Simulation summary

At the RS-DDH level, AuSr2As (Fm-3m, #225) (fixed Ba2AuAs cell) shows a calculated band-gap energy of 0.78 eV. At the SevenNet-l3i5 (machine-learned potential) level, Al3In2RhY3 (P-62m, #189) shows a VRH shear modulus G of 30.78 GPa, a Hill Young's modulus E_H of 81.21 GPa, a C11 of 105.0 GPa, a C12 of 56.60 GPa, a C13 of 57.47 GPa and a C33 of 122.3 GPa. According to MVS, PtMgO3 (Cmcm, #63) has a harmonic average of the effective mass of holes over crystal directions of 2.165 m0. According to r2SCAN, PdCu4Sb (F-43m) (at 12 GPa) (remark: without LO-TO splitting) has a highest optical phonon frequency at Γ of 378 cm⁻¹. At the N12 level, stannite CZTS (uniaxial strain ε = +1.5% along [100]) shows a lowest Γ-point phonon frequency excluding acoustic modes (imaginary reported as negative) of 77.80 cm⁻¹. At the PET-OMat-S (machine-learned potential) level, PbSrAs (Cmcm, #63) shows a ΔH_f of -0.56 eV per atom. According to optPBE-vdW, rock-salt ZrN (Fm-3m) (+6.75% shear strain between [001] and [110]) has a lowest Γ-point phonon frequency excluding acoustic modes (imaginary reported as negative) of 467.6 cm⁻¹. According to HSE06, ordered In0.2Al0.8As0.2Sb0.8 (R3m, #160) has a calculated band-gap energy of 0.54 eV. According to HSE06, PdLaSi (P-6m2, #187) has a mean density of states in a window of roughly ±0.2 eV centred on E_F of 0.555 states/eV per atom, a ⟨v_F⟩ of 5.095 10⁵ m/s, a VRH shear modulus G of 24.99 GPa, a Hill Young's modulus E_H of 68.94 GPa, a C11 of 148.6 GPa and a C12 of 96.48 GPa. According to SevenNet-l3i5 (machine-learned potential), PtLaGe2As (I4mm, #107) (remark: doubtful: it relaxed to a cell whose proportions differ from the given one's by over 8%) has an average volume per atom of 21.4 A^3/atom. According to MACE-MPA-0 (machine-learned potential), Cu3TaTi4 (P4/mmm, #123) has a bulk modulus K of 124 GPa. At the r2SCAN level, monocalcium aluminate (CaAl2O4) (P21/m, #11) (uniaxial strain ε = +1.2% along [100]) shows a unit-cell parameter a of 5.626 Å, a b-axis lattice constant of 3.748 Å, a length of lattice vector c of 7.054 Å, a D_calc of 3.602 g cm⁻³, a mean NN distance of 1.953 Å and a shortest O–neighbor distance in the first coordination shell of 1.885 Å. Experiment gives CaAl2O4 (P21/m) a = 5.556, b = 3.763, c = 7.056 Å (on the paper's own axes). Experiment gives unstrained CaAl2O4 (P21/c) a density of 2.98 g/cm³ (printed as relative density). At the r2SCAN level, VTiC2 (P63/mmc, #194) shows an average volume per atom of 9.5 A^3/atom. At the PBEsol level, ordered Zr0.25Ti0.75CoSi (I4mm, #107) shows a ΔH_f of -0.83 eV per atom. At the revPBE0+SOC level, cesium hexafluorozirconate (Cs2ZrF6) (P-3m1, #164) shows a calculated lowest direct band-gap energy E_dir of 10.03 eV. At the AM05 level, ordered Mg0.5Cd0.25Zn0.25Se0.75S0.25 (Amm2, #38) shows a harmonic average of the effective mass of holes over crystal directions of 0.384 m0 and a mixing energy relative to Mg2CdZnSe4 and Mg2CdZnS4 in the Amm2 structure of -3.280 meV per atom. According to r2SCAN, chalcopyrite CuBSe2 (uniaxial strain ε = +1.5% along [110]) has a calculated band-gap energy of 1.65 eV. At the PBEsol level, In5Pd2Sr (Immm, #71) shows an average volume per atom of 23.0 A^3/atom. According to r2SCAN, Zn6Se5O (Pm, #6) has a calculated lowest direct band-gap energy E_dir of 0.600 eV. According to PBEsol, PtTa (P4/nmm, #129) (biaxially strained by +3% in the (100) plane) has a mean density of states in a window of roughly ±0.2 eV centred on E_F of 0.481 states/eV per atom, a ⟨v_F⟩ of 5.489 10⁵ m/s, a strain-induced change in total energy of 19.22 meV per atom and a mean in-plane stress (negative in compression) of 5.803 GPa. According to rVV10, NbWS2Se2 (P-6m2, #187) has a C33 of 58.44 GPa, a C44 of 10.21 GPa and a polycrystalline Poisson's ratio ν (Hill average) of 0.274. According to PBEsol, MgCaC4 (Cmmm, #65) has a lowest Γ-point phonon frequency excluding acoustic modes (imaginary reported as negative) of -140.0 cm⁻¹, an average ε_∞ of 4.000 and a mean long-wavelength refractive index of 2.000. According to LDA, CrMn2Ni (Fm-3m) (remark: doubtful) has a ΔH_f of 0.14 eV per atom. At the PBEsol+SOC level, Zn3Ir6Mo2Cr (Cmmm, #65) shows a mean density of states in a window of roughly ±0.4 eV centred on E_F of 0.617 states/eV per atom.